Calculated properties

We ran r2SCAN+D3(BJ)-ATM on orthorhombic calcium cadmium oxide Ca$_3$CdO$_4$ (No. 47) (biaxial ε$_∥$ = -0.5%, (001) plane) (remark: without LO-TO splitting) and found that its highest zone-center phonon is 472 cm⁻¹.

When rhombohedral Al$_5$N$_2$P$_2$Sb (No. 160) (lattice fixed to that of Ga$_5$N$_2$P$_2$Sb) is calculated with PBEsol (remark: without LO-TO splitting), the highest zone-center phonon is 695 cm⁻¹.

We ran PBEsol on yavapaiite-type BaHfP$_2$O$_8$ (remark: without LO-TO splitting) and found that its highest zone-center phonon is 1173 cm⁻¹.

When trigonal Sr-La-Ag-Ga compound SrLaAg$_2$Ga$_2$ (No. 164) (uniaxial strain ε = -1.2% along [11$\bar{2}$0]) is calculated with HSE06 (remark: doubtful: it relaxed to a cell whose proportions differ from the given one's by over 8%; without LO-TO splitting), the highest zone-center phonon is 156 cm⁻¹.

We ran r²SCAN on wurtzite aluminum nitride (No. 186) (applied [0001]–[1$\bar{1}$00] shear of +2.25%) (remark: without LO-TO splitting) and found that its highest zone-center phonon is 743 cm⁻¹. In the lab, AlN (F-43m) shows a highest zone-centre phonon of 646 cm⁻¹ (film, infrared spectroscopic ellipsometry).

We ran PBEsol on orthorhombic Cu$_2$GeS$_3$ (copper germanium sulfide) (No. 44) (uniaxial strain ε = -1.5% along [010]) (remark: without LO-TO splitting) and found that its highest zone-center phonon is 393 cm⁻¹.

We ran PET-OMAD-S+D3(BJ) (machine-learned potential) on Be2Hg4TeSe5 (Cm) (-4.5% biaxial strain in the (001) plane) (remark: without LO-TO splitting) and found that its highest zone-center phonon is 563 cm⁻¹.

We ran PBEsol on FePbF6 (R-3) (remark: without LO-TO splitting) and found that its highest zone-center phonon is 474 cm⁻¹.

We ran MACE-MPA-0 (machine-learned potential) on tetragonal Nb-Zn compound Nb$_2$Zn (No. 129) (remark: without LO-TO splitting) and found that its highest zone-center phonon is 205 cm⁻¹.

When orthorhombic tungsten indium gallium oxide W$_2$InGaO$_8$ (No. 44) is calculated with MACE-MPA-0 (machine-learned potential) (remark: without LO-TO splitting), the highest zone-center phonon is 718 cm⁻¹.

When V2SiMoC4 (P3m1) is calculated with PBEsol (remark: without LO-TO splitting), the highest zone-center phonon is 738 cm⁻¹.

When Cs2RbKF4 (P2/m) (on the lattice of Cs2RbTlF4) is calculated with r²SCAN (remark: without LO-TO splitting), the highest zone-center phonon is 240 cm⁻¹.

When trigonal cesium palladium fluoride Cs$_2$PdF$_6$ (No. 164) (at a pressure of 5 GPa) is calculated with r²SCAN (remark: without LO-TO splitting), the highest zone-center phonon is 597 cm⁻¹.

When monoclinic HfSe$_2$I$_2$ (No. 12) is calculated with HSE06+D3 (remark: without LO-TO splitting), the highest zone-center phonon is 330 cm⁻¹.

We ran BEEF-vdW on rhombohedral silver tantalum chloride AgTaCl$_6$ (No. 148) (biaxial ε$_∥$ = -0.75%, (0001) plane) (remark: without LO-TO splitting) and found that its highest zone-center phonon is 358 cm⁻¹.

We ran PBEsol on CuHg2InSe4 (I-4) (remark: without LO-TO splitting) and found that its highest zone-center phonon is 209 cm⁻¹.